{"compound": "La2LuO3", "space_group": "No. 164", "method": "WC", "mean density of states in a window of roughly ±0.2 eV centred on E_F [states/eV per atom]": 0.457}
{"compound": "CdP2", "space_group": "Pna21", "system": "-1% uniaxial strain along [010]", "method": "r2SCAN", "lowest optical phonon frequency at Γ (imaginary shown as negative) [1/cm]": 57.62, "⟨ε_∞⟩": 8.764, "n_avg (long-wavelength limit, mean over directions)": 2.960, "expt.": "unstrained CdP2 (P43212): refractive index = 3.422 (single crystal, at 632.8 nm, in the basal plane, 293 K); unstrained CdP2 (tetragonal): electronic permittivity = 8.1 (single crystal, in the basal plane, 300 K, infrared reflectivity oscillator fit)"}
{"compound": "InAl2NP2", "space_group": "No. 119", "system": "-4.5% uniaxial strain along [001]", "method": "r2SCAN", "mean lateral strain ε_lat [%]": 1.422}
{"compound": "GaAl2N3", "space_group": "P-3m1", "method": "HSE06", "theoretical band gap [eV]": 4.3, "expt.": "GaAl2N3 (alloy, P63mc): band gap = 4.87 eV (film, optical transmittance and reflectance)"}